DFT results

When K2EuWO4(PO4) (Ibca) is calculated with r2SCAN meta-GGA, the mass density is 4.47 g/cm3, the energy above the lowest-energy combination of other phases is -11 meV atom⁻¹ and the cohesive energy of the solid is 5.59 eV/atom. We ran r2SCAN meta-GGA on the RbYP2O7(1 1 0) surface (P2_1/c, No. 14) and found that its surface formation energy is 0.50 J m-2. We ran r²SCAN+rVV10 on Pt4Cu3 (R3, No. 146) and found that its shear modulus of elasticity is 67 GPa and its Young's modulus is 183 GPa. We ran r²SCAN+rVV10 on LaCuZn3 (Cmcm, No. 63) and found that its bulk modulus B0 is 82 GPa. When NiGa7Al24N32 (Cm, No. 8) is calculated with r2SCAN meta-GGA, the shear modulus of elasticity is 125 GPa and the Young's modulus is 312 GPa. We ran HSE06 hybrid DFT on SmAlO3 (Pnma, No. 62) (remark: 4f levels left out) and found that its theoretical minimum direct energy gap is 6.37 eV and its theoretical fundamental gap including spin–orbit effects is 6.33 eV. We ran r2SCAN meta-GGA on NiAu3 (P4/mmm, No. 123) and found that its formation energy of the most stable exchange antisite pair is 0.57 eV. We ran r²SCAN+rVV10 on Cs3Pb2Br7 (I4/mmm) and found that its mass density is 4.50 g/cm3, its energy above the lowest-energy combination of other phases is 31 meV atom⁻¹ and its cohesive energy of the solid is 3.13 eV/atom. When BaZrN2 (P4/nmm, No. 129) is calculated with r²SCANh, the theoretical VBM–CBM gap is 2.10 eV. In experiments on it, the band gap is 1.97 eV (polycrystal, optical absorption edge). When C40 TaGe2 is calculated with r2SCAN meta-GGA, the equilibrium crystal shape (ECS) elongation is 1.12, the equilibrium crystal shape (ECS) flatness is 1, the Wulff area fraction of the main facet family is 48.7 %, the weighted surface energy γ̄ (Wulff shape) is 1.49 J m-2, the formation energy of a 5 nm nanoparticle is -0.011 eV/atom and the degree of sphericity of the equilibrium crystal habit is 0.96. When As on Se's site in CsSmSe2 (R-3m) is calculated with r²SCAN+rVV10, against HSE06's band edges (remark: 4f levels left out), the deepest defect level measured from the nearest band edge is 1.13 eV and the acceptor transition level of the dopant relative to the valence-band maximum is 1.13 eV. When Lu8Bi7SiO32 (C2, No. 5) is calculated with r²SCANh (remark: the magnetic order is undecided), the site magnetic moment (max.) is 0.23 Bohr magnetons and the saturation magnetisation μ_0M_s is 0.02 T. We ran HSE06, as a correction to r²SCAN+rVV10 on the Li2CdSnS4(0 1 0) surface (Pmn2_1, No. 31) and found that its HSE06 ionization potential is 6.73 eV and its HSE06 electron affinity is 3.63 eV. When V4Ga2N (I4_1/amd, No. 141) is calculated with r²SCAN+rVV10, the ΔHf is -0.60 eV/atom. We ran DFT-LDA on DyCr4Al8 (I4/mmm) and found that its shear modulus of elasticity is 88 GPa and its Young's modulus is 218 GPa. We ran rev-vdW-DF2 on Ca2Bi2Te5 (P-3m1, No. 164) and found that its total magnetic moment per atom is 0.00 μ_B/atom. We ran r2SCAN meta-GGA on Co_i in Sc6IrO12 (R-3, No. 148) (remark: may include the filling of a band) and found that its binding energy Eb of one inserted Co atom is 1.26 eV. We ran optB86b-vdW on Ag3BiCl6 (R-3) and found that its atomic volume is 25.7 Å³/atom. We ran r²SCAN+rVV10 on ordered AgCd0.5Zn0.5 (P4/mmm, No. 123) and found that its theoretical VBM–CBM gap is 0.00 eV. When Ti4Cr2Ge5 (Ibam, No. 72) is calculated with r2SCAN meta-GGA, the atomic volume is 15.1 Å³/atom. We ran r2SCAN meta-GGA on BaSc2F8 (C2/m) and found that its mass density is 4.66 g/cm3, its energy above the lowest-energy combination of other phases is 16 meV atom⁻¹ and its cohesive energy of the solid is 5.81 eV/atom. When the HfRh3B(2 1 0) surface (Pm-3m, No. 221) is calculated with DFT (PBEsol), the WF is 4.21 eV. When Mg7Au2In (C2/m) is calculated with r2SCAN meta-GGA, the atomic volume is 20.1 Å³/atom. We ran r2SCAN meta-GGA on interstitial B in Pt3Ag2 (R-3m) and found that its binding energy Eb of one inserted B atom is 1.14 eV, its volume change on inserting one B atom is 9.9 Å3 and its Δμ_tot of the cell upon incorporation of a single B atom is 0.00 Bohr magnetons.